Simulation summary

ordered Sn0.875Ge0.125 in P-43m
functional: PET-OMAD-S (machine-learned potential)
Hill shear modulus: 18.47 GPa
Young's modulus (Voigt–Reuss–Hill average): 48.07 GPa
enthalpy of mixing ΔH_mix with respect to pure Fd-3m germanium and Fd-3m tin: 20.47 meV/atom
polycrystalline Poisson's ratio ν (Hill average): 0.301
Vickers hardness (empirical model): 2.789 GPa
polycrystalline longitudinal elastic wave velocity v_l: 3.390 km/s

Sr2SnTiO6 in P4/mmm
functional: rigid-ion Morse (force field)
Hill shear modulus: 94.50 GPa
Young's modulus (Voigt–Reuss–Hill average): 237.3 GPa
c11: 297.2 GPa
c12: 84.85 GPa
c13: 105.3 GPa
c33: 270.0 GPa

Ba2TiRuO6 in P4/mmm
functional: SevenNet-0 (machine-learned potential)
Hill shear modulus: 74.94 GPa
Young's modulus (Voigt–Reuss–Hill average): 192.7 GPa
c11: 225.2 GPa
c12: 106.9 GPa
c13: 110.5 GPa
c33: 244.4 GPa

Sn3Si2Ge3 in Cm
functional: PET-MAD-S 1.6 (machine-learned potential)
Hill shear modulus: 29.24 GPa
Young's modulus (Voigt–Reuss–Hill average): 74.27 GPa
largest normal-mode wavenumber at the simulation cell's Brillouin-zone center: 350.3 cm-1
excess enthalpy over a mechanical mixture of Cm Sn3Ge5 and Cm Sn3Si5: 1.154 meV/atom
polycrystalline Poisson's ratio ν (Hill average): 0.270
Vickers hardness (empirical model): 4.415 GPa

HfWN2 in P-6m2
functional: PET-OMat-S (machine-learned potential)
Hill shear modulus: 190.2 GPa
Young's modulus (Voigt–Reuss–Hill average): 472.8 GPa
c11: 561.0 GPa
c12: 146.6 GPa
c13: 185.6 GPa
c33: 609.0 GPa

NiSi2 in Fm-3m
functional: GFN1-xTB (tight binding)
Hill shear modulus: 8.59 GPa
Young's modulus (Voigt–Reuss–Hill average): 25.04 GPa
c11: 101.7 GPa
c12: 96.72 GPa
c44: 18.44 GPa

MnFe2Ni3 in Pmmm
functional: MEAM (force field)
Hill shear modulus: 56.25 GPa
Young's modulus (Voigt–Reuss–Hill average): 152.3 GPa
polycrystalline Poisson's ratio ν (Hill average): 0.354
polycrystalline longitudinal elastic wave velocity v_l: 5.513 km/s
transverse sound velocity v_t of the polycrystalline aggregate: 2.619 km/s
Debye temperature Θ_D from the average sound velocity: 387.9 K

CoPd2Ni in Pmm2
functional: MACE-MPA-0 (machine-learned potential)
Hill shear modulus: 68.44 GPa
Young's modulus (Voigt–Reuss–Hill average): 182.4 GPa
polycrystalline Poisson's ratio ν (Hill average): 0.333
polycrystalline longitudinal elastic wave velocity v_l: 5.164 km/s
transverse sound velocity v_t of the polycrystalline aggregate: 2.586 km/s
Debye temperature Θ_D from the average sound velocity: 363.6 K

Hf3CN2 in P-3m1
functional: PET-OMAD-S (machine-learned potential)
Hill shear modulus: 164.8 GPa
Young's modulus (Voigt–Reuss–Hill average): 405.8 GPa
c11: 462.6 GPa
c12: 134.1 GPa
c13: 161.9 GPa
c33: 424.9 GPa

Mg2CdZn2O5 in Cm
functional: SevenNet-0 (machine-learned potential)
Hill shear modulus: 36.46 GPa
Young's modulus (Voigt–Reuss–Hill average): 98.87 GPa
polycrystalline Poisson's ratio ν (Hill average): 0.356

ZrTi2N3 in C2/c
functional: MACE-MPA-0 (machine-learned potential)
Hill shear modulus: 125.1 GPa
Young's modulus (Voigt–Reuss–Hill average): 320.4 GPa
largest normal-mode wavenumber at the simulation cell's Brillouin-zone center: 597.2 cm-1
polycrystalline Poisson's ratio ν (Hill average): 0.281
polycrystalline longitudinal elastic wave velocity v_l: 8.270 km/s
transverse sound velocity v_t of the polycrystalline aggregate: 4.567 km/s

Na8MgIn3Pb4 in P-6m2
functional: PET-OMAD-S (machine-learned potential)
Hill shear modulus: 8.41 GPa
Young's modulus (Voigt–Reuss–Hill average): 22.10 GPa
largest normal-mode wavenumber at the simulation cell's Brillouin-zone center: 193.8 cm-1
polycrystalline Poisson's ratio ν (Hill average): 0.313
polycrystalline longitudinal elastic wave velocity v_l: 2.526 km/s
transverse sound velocity v_t of the polycrystalline aggregate: 1.317 km/s

Ti6TaNbSi8 in Cmmm
functional: PET-OMAD-S (machine-learned potential)
Hill shear modulus: 51.20 GPa
Young's modulus (Voigt–Reuss–Hill average): 137.0 GPa
largest normal-mode wavenumber at the simulation cell's Brillouin-zone center: 392.0 cm-1
excess enthalpy over a mechanical mixture of Pmmm Ti3TaSi4 and Pmmm Ti3NbSi4: -0.146 meV/atom

zinc-blende GeC in F-43m
functional: PBE
Hill shear modulus: 147.3 GPa
Young's modulus (Voigt–Reuss–Hill average): 343.4 GPa
c11: 311.1 GPa
c12: 100.9 GPa
c44: 184.8 GPa
polycrystalline Poisson's ratio ν (Hill average): 0.165

zincblende boron nitride
functional: GFN1-xTB (tight binding)
Hill shear modulus: 359.3 GPa
Young's modulus (Voigt–Reuss–Hill average): 824.6 GPa
c11: 752.0 GPa
c12: 208.6 GPa
c44: 433.3 GPa
polycrystalline Poisson's ratio ν (Hill average): 0.147
lab value: shear modulus = 409 GPa (cubic), Young's modulus = 850 GPa (cubic, ceramic, 298 K), C11 = 820 GPa (cubic (c-BN)), C12 = 190 GPa, C44 = 480 GPa, Poisson's ratio = 0.12 (cubic, polycrystal, 298 K)

In2SeS in R3m
functional: SevenNet-0+D3(BJ) (machine-learned potential)
Hill shear modulus: 10.99 GPa
Young's modulus (Voigt–Reuss–Hill average): 29.26 GPa
c11: 72.02 GPa
c12: 32.83 GPa
c13: 11.93 GPa
c33: 32.30 GPa

In4AsP2Sb in P-42m
functional: r2SCAN
Hill shear modulus: 29.07 GPa
Young's modulus (Voigt–Reuss–Hill average): 74.75 GPa
excess enthalpy over a mechanical mixture of P-43m In4P3Sb and P-43m In4As3Sb: 2.308 meV/atom
polycrystalline Poisson's ratio ν (Hill average): 0.286
Vickers hardness (empirical model): 4.389 GPa
polycrystalline longitudinal elastic wave velocity v_l: 4.315 km/s

InGaNAs in Pm
functional: SevenNet-l3i5 (machine-learned potential)
Hill shear modulus: 22.67 GPa
Young's modulus (Voigt–Reuss–Hill average): 61.20 GPa
largest normal-mode wavenumber at the simulation cell's Brillouin-zone center: 408.0 cm-1
excess enthalpy over a mechanical mixture of Pmn21 In2NAs and Pmn21 Ga2NAs: -1.096 meV/atom
polycrystalline Poisson's ratio ν (Hill average): 0.350
Vickers hardness (empirical model): 3.423 GPa

MgZnGeO4 in Imma
functional: SevenNet-0 (machine-learned potential)
Hill shear modulus: 73.87 GPa
Young's modulus (Voigt–Reuss–Hill average): 192.7 GPa
largest normal-mode wavenumber at the simulation cell's Brillouin-zone center: 719.2 cm-1
polycrystalline Poisson's ratio ν (Hill average): 0.304
polycrystalline longitudinal elastic wave velocity v_l: 7.197 km/s
transverse sound velocity v_t of the polycrystalline aggregate: 3.816 km/s

PtPdSi2 in Pmn21
functional: PET-MAD-S 1.6 (machine-learned potential)
Hill shear modulus: 73.23 GPa
Young's modulus (Voigt–Reuss–Hill average): 190.9 GPa
polycrystalline Poisson's ratio ν (Hill average): 0.304
polycrystalline longitudinal elastic wave velocity v_l: 5.105 km/s
transverse sound velocity v_t of the polycrystalline aggregate: 2.711 km/s
Debye temperature Θ_D from the average sound velocity: 366.5 K

BiSbSe2Te in C2/m
functional: SevenNet-0+D3(BJ) (machine-learned potential)
Hill shear modulus: 14.18 GPa
Young's modulus (Voigt–Reuss–Hill average): 38.43 GPa

Ag2GaAlO4 in P-3m1
functional: PBE
Hill shear modulus: 52.73 GPa
Young's modulus (Voigt–Reuss–Hill average): 141.1 GPa
c11: 246.9 GPa
c12: 81.79 GPa
c13: 65.45 GPa

Li2CoTiO4 in C2/m
functional: PBE
Hill shear modulus: 61.09 GPa
Young's modulus (Voigt–Reuss–Hill average): 156.0 GPa
maximum site-projected spin moment: 2.468 μ_B
polycrystalline Poisson's ratio ν (Hill average): 0.277
polycrystalline longitudinal elastic wave velocity v_l: 6.884 km/s
transverse sound velocity v_t of the polycrystalline aggregate: 3.823 km/s

ordered InAs0.4Sb0.6 in I-4m2
functional: PBE
Hill shear modulus: 20.86 GPa
Young's modulus (Voigt–Reuss–Hill average): 53.46 GPa
c11: 72.83 GPa
c12: 18.47 GPa
c13: 31.19 GPa
c33: 58.86 GPa

Cu3Ni in Pm-3m
functional: MEAM (force field)
Hill shear modulus: 61.01 GPa
Young's modulus (Voigt–Reuss–Hill average): 161.7 GPa
enthalpy of mixing ΔH_mix with respect to pure Fm-3m nickel and Fm-3m copper: 30.37 meV/atom
polycrystalline Poisson's ratio ν (Hill average): 0.325
polycrystalline longitudinal elastic wave velocity v_l: 5.128 km/s
transverse sound velocity v_t of the polycrystalline aggregate: 2.612 km/s

YScIn2N4 in Pmm2
functional: PBE
Hill shear modulus: 89.75 GPa
Young's modulus (Voigt–Reuss–Hill average): 227.8 GPa
polycrystalline Poisson's ratio ν (Hill average): 0.269
polycrystalline longitudinal elastic wave velocity v_l: 6.536 km/s
transverse sound velocity v_t of the polycrystalline aggregate: 3.675 km/s
Debye temperature Θ_D from the average sound velocity: 516.4 K

Zn5S2Se2Te in Imm2
functional: PBEsol
Hill shear modulus: 29.40 GPa
Young's modulus (Voigt–Reuss–Hill average): 77.04 GPa
polycrystalline Poisson's ratio ν (Hill average): 0.310
polycrystalline longitudinal elastic wave velocity v_l: 4.583 km/s
transverse sound velocity v_t of the polycrystalline aggregate: 2.405 km/s

ordered TaAs0.5P0.5 in P-6m2
functional: PET-MAD-S 1.6 (machine-learned potential)
Hill shear modulus: 105.1 GPa
Young's modulus (Voigt–Reuss–Hill average): 259.9 GPa
c11: 240.8 GPa
c12: 92.63 GPa
c13: 123.8 GPa
c33: 351.0 GPa

Y3Sb2P in Immm
functional: MACE-MPA-0 (machine-learned potential)
Hill shear modulus: 42.26 GPa
Young's modulus (Voigt–Reuss–Hill average): 104.8 GPa
largest normal-mode wavenumber at the simulation cell's Brillouin-zone center: 226.2 cm-1
excess enthalpy over a mechanical mixture of Fm-3m YSb and Fm-3m YP: 43.78 meV/atom
polycrystalline Poisson's ratio ν (Hill average): 0.240
polycrystalline longitudinal elastic wave velocity v_l: 4.760 km/s

AuCu4Al5 in Cm
functional: PET-OMat-S (machine-learned potential)
Hill shear modulus: 50.60 GPa
Young's modulus (Voigt–Reuss–Hill average): 131.3 GPa
polycrystalline Poisson's ratio ν (Hill average): 0.297
polycrystalline longitudinal elastic wave velocity v_l: 5.159 km/s
transverse sound velocity v_t of the polycrystalline aggregate: 2.771 km/s
Debye temperature Θ_D from the average sound velocity: 375.5 K

MoRuN2 in P63/mmc
functional: PET-OMat-S (machine-learned potential)
Hill shear modulus: 114.2 GPa
Young's modulus (Voigt–Reuss–Hill average): 302.3 GPa
c11: 469.2 GPa
c12: 216.2 GPa
c13: 157.6 GPa
c33: 562.1 GPa

Ca2HfGeO6 in Fm-3m
functional: MACE-MPA-0 (machine-learned potential)
Hill shear modulus: 65.02 GPa
Young's modulus (Voigt–Reuss–Hill average): 173.2 GPa
c11: 315.1 GPa
c12: 99.34 GPa
c44: 45.75 GPa
largest normal-mode wavenumber at the simulation cell's Brillouin-zone center: 845.5 cm-1